Simulation summary

## rhombohedral Ca₆N₂Te₃ (#167)
hybrid DFT (HSE06) results
calculated bandgap: 2.85 eV

## rhombohedral SnAs₃ (#166)
r2SCAN+rVV10 results
mean atomic volume: 25.9 A^3/atom

## tetragonal Sr₃Mg₄Si₄ (#139)
DFT (r2SCAN) results
mean atomic volume: 24.3 A^3/atom

## Ag2Ta4O11 (C2/c), N on O's site
r2SCAN, against HSE06's band edges results
donor transition level below the conduction band minimum: 2.77 eV
acceptor transition level relative to the valence band maximum: 0.80 eV
deepest defect level measured from the nearest band edge: 0.80 eV

## orthorhombic Ca₂HfO₄ (#55)
a hybrid's calculation of manganese's light (HSE06 ΔSCF on r2SCAN+U's structure, scaled to measurement) results
Eem(Mn²⁺): 1.59 eV

## ZrIr2Zn (Fm-3m)
DFT (r2SCAN) results
magnetic moment: 0.00 μB/atom

## Y3As5O12 (I-43m), (321) surface
DFT (r2SCAN) results
remark: may be polar
E_surf: 0.78 J/m²

## CaCu5-type LaCu₅
DFT (r2SCAN) results
calculated bandgap: 0.00 eV
experiment: band gap = 0 eV (Haucke compound, a metal, no gap)

## HfZr3Fe6Al2 (P3m1)
DFT (r2SCAN) results
largest atomic magnetic moment: 2.31 μ_B
μ_0M_s: 0.00 T
absolute DOS spin polarization at EF: 0.00 %
magnetic energy difference ΔE = E_other − EFM (lowest-energy other order): -13 meV per magnetic atom

## triclinic Cd₂Be₃Se₄S (#1)
hybrid DFT (HSE06) results
calculated Eg (direct): 3.26 eV
calculated SOC-corrected band gap: 3.15 eV

## KIrPtSiAs (Imm2), (001) surface, slab: large
DFT (r2SCAN) results
Ead of C using r²SCAN: 4.47 eV

## orthorhombic K₂ZrO₂(O₂) (#63)
DFT (r2SCAN) results
mean atomic volume: 16.5 A^3/atom

## MnFeAl2 (I4/mmm), (112) surface, slab: large
DFT (r2SCAN) results
Ead of N using r²SCAN: -0.30 eV
Ead of O using r²SCAN: -1.37 eV
r2SCAN-calculated ΔΔE_ads(N − O): 1.07 eV

## monoclinic Co₃Au₃HgSn₄ (#12)
DFT (r2SCAN) results
ΔHf: 0.11 eV/atom

## orthorhombic Pd₂GaSn₃ (#54), (021) face
DFT (r2SCAN) results
E_surf: 0.73 J/m²

## orthorhombic Cs₂Hf₁₁TaTe₈ (#65)
r2SCAN+rVV10 results
surface energy of the most stable facet and termination: 0.27 J/m²